First-principles data

[DFT (LDA)] Hf2CN in R-3m, (10-10) surface, 3.7-Å-thick slab: calculated energy gap = 0.00 eV
[GW (G0W0 from PBE)] ZrTiO4 in Pc: calculated energy gap = 4.49 eV [experiment: ZrTiO4 (alloy, Pbcn): band gap 3.65 eV (diffuse reflectance at room temperature)]
[HSE03] Al2TeSe in R3m, nanosheet, 3-layer stack: calculated energy gap = 1.58 eV
[WC] Na2AgSn in P6_3/mmc, (10-10) surface, 12.6-Å-thick slab: calculated energy gap = 0.00 eV
[r²SCAN0] Bi2Te3 in C2/m: calculated energy gap = 1.52 eV [experiment: Bi2Te3 (rhombohedral tetradymite, R-3m): band gap 0.15 eV (spectroscopy)]
[DFT-r2SCAN] SiGe in Pmma: calculated energy gap = 0.54 eV [experiment: Si0.5Ge0.5 (alloy, amorphous): optical gap 1.45 eV (film, hydrogenated a-Si,Ge:H, about 50 at.% Ge, glow discharge, Tauc plot)]
[HSE06@PBE] Ga2TeSe in P3m1: calculated energy gap = 0.77 eV [experiment: GaTe0.5Se0.5 (alloy, monoclinic, C2/m): band gap 1.8 eV (nanostructure, photoluminescence)]
[DFT-PBE] Cd2SeTe in R3m, (11-20) surface, 4.5 Å film: calculated energy gap = 1.95 eV
[optB88-vdW] NiAl in R-3m: calculated energy gap = 0.00 eV [experiment: NiAl (CsCl structure, Pm-3m): band gap 0 eV (metallic, no gap)]
[HSE06@PBE] CdAs in Pbca, (010) surface, 3.9 Å film: calculated energy gap = 1.42 eV
[HSE03] ZnInAlO4 in R3m: calculated energy gap = 3.22 eV
[DFT-PBEsol] rock-salt ScC in Fm-3m: calculated energy gap = 0.00 eV [experiment: band gap 0 eV (a metal, no gap)]
[DFT (LDA)] MnZnS2, (110) film, about 7 Å thick ({100} on the underlying cubic axes), with Mg for the outermost Mn: calculated energy gap = 0.00 eV
[HSE06@PBE] ZnTe, (10-10) film, about 11 Å thick, with S for the outermost Te: calculated energy gap = 2.06 eV
[DFT-PBE] Cr12CdHgGe2 in Fm-3: calculated energy gap = 0.00 eV
[WC] AlGa3O6 in Cm: calculated energy gap = 2.43 eV [experiment: Al0.5Ga1.5O3 (alloy, monoclinic beta, C2/m): band gap 5.15 eV (film, XPS energy loss onset)]
[BLYP] HfPtS2Se2 in Imm2: calculated energy gap = 0.43 eV
[DFT (LDA)] TaWSe4 in Pmmn, nanosheet, 1L nanosheet: calculated energy gap = 0.00 eV
[r²SCAN+rVV10] WMoVS6 in Cm, nanosheet, 2-layer stack: calculated energy gap = 0.00 eV
[DFT (LDA)] SnSiGe2 in I-42d, (110) surface, 4.2 Å film, hydrogen-capped: calculated energy gap = 1.79 eV
[r²SCAN+SOC] AgCdSb3 in I4mm, sheet, 2 layers: calculated energy gap = 0.00 eV
[HSE06@PBE] K8SeS3 in Pm-3m: calculated energy gap = 3.11 eV
[DFT-HSE06] MgCd3O4 in P3m1: calculated energy gap = 1.47 eV
[DFT-HSE06] nitratine (NaNO3) in R-3c: calculated energy gap = 5.02 eV
[DFT-PBEsol] InBi in F-43m, (110) surface, 7.1 Å film: calculated energy gap = 0.00 eV
[HSE06@PBE] WMoS4 in Pmmn, nanosheet, 1L nanosheet: calculated energy gap = 2.37 eV [experiment: WMoS4 (alloy, P63/mmc): band gap 2.2 eV (1 layer, 300 K, scanning tunnelling spectroscopy)]
[DFT (LDA)] rhombohedral LaAlO3 in R-3c: calculated energy gap = 3.90 eV [experiment: band gap 5.6 eV (single crystal, optical measurement)]
[HSE06@PBE] InAlO3 in P63/mmc: calculated energy gap = 3.99 eV
[DFT-PBE] Si3C in R3m, (11-20) surface, 5.1-Å-thick slab: calculated energy gap = 0.00 eV
[PBE+D3(BJ)] Bi2Te2S in R-3m (remark: doubtful: the gap is so narrow that the bands may be crossed or inverted): calculated energy gap = 0.10 eV [experiment: band gap 0.22 eV (polycrystal, from the Seebeck coefficient against temperature)]
[DFT-PBEsol] GaAlO3 in R-3, (10-11) surface, 12.1-Å-thick slab: calculated energy gap = 2.69 eV [experiment: GaAlO3 (alloy, R-3c): band gap 6.45 eV (film, XPS energy-loss onset)]
[DFT-PBE] wurtzite CdSe in P6_3mc, (10-10) surface, 15.2-Å-thick slab: calculated energy gap = 1.00 eV [experiment: bulk CdSe (wurtzite, P63mc): band gap 1.75 eV (298 K)]